Calculated properties

| formula | space group | system | theory | mean atomic volume [Å3/atom] | experiment |
|---|---|---|---|---|---|
| K₃InCl₆ | R3̄, #148 | - | BLYP | 34 | K3InCl6 (P21/c): volume = 27.65 Å³/atom (295 K, diffraction) |
| CdZnSe₂ | P4̄m2, #115 | under biaxial strain of +2% in the (001) plane | r2SCAN meta-GGA | 26 | - |